DFT results

PBEsol predicts that Cr2AlAs [P2_1] (+3% biaxial strain in the (100) plane) (remark: doubtful) has an energy difference ΔE with respect to the unstrained lattice of 18.34 meV atom⁻¹. LDA predicts that TiWIr3Ni3 [Pmm2] (remark: doubtful: it includes the strain energy of another functional's geometry) has a ΔE_f of -0.38 eV atom⁻¹. RPBE predicts that a sheet of GaS (+1% uniaxial strain in its plane, at right angles to a shortest lattice vector) has an energy difference ΔE with respect to the unstrained lattice of 0.646 meV atom⁻¹ and an in-plane uniaxial stress (+ tensile, − compressive) of 0.678 N/m. LDA gives B2 RuSi a ΔE_f of -0.70 eV atom⁻¹. In the lab, RuSi (phase not stated) shows a formation enthalpy of -84.5 kJ/mol (298 K). MACE-MPA-0 (machine-learned potential) predicts that CoNiP2 [P4/mmm] has an elastic modulus C11 of 162.3 GPa, an elastic modulus C12 of 142.7 GPa, an elastic modulus C13 of 136.0 GPa, an elastic modulus C33 of 178.3 GPa and an elastic modulus C44 of -365.1 GPa. r²SCAN gives a sheet of W2S3Se (+4% uniaxial strain along a shortest lattice vector) (remark: doubtful) a valence band maximum below the vacuum level of 5.48 eV. PBE gives a 2D sheet of FeCuO4 a D(E) averaged from about 0.2 eV below to about 0.2 eV above E_F of 0.305 states/eV per atom, a spin polarisation in the vicinity of the Fermi level of 1.93 % and a largest local magnetic moment (spin contribution) of 2.184 Bohr magnetons. r²SCAN gives rock-salt YSb [Fm-3m] an atomic volume of 30.0 Å^3/atom. Experimentally, it has a volume of 29.28 Å³/atom (diffraction).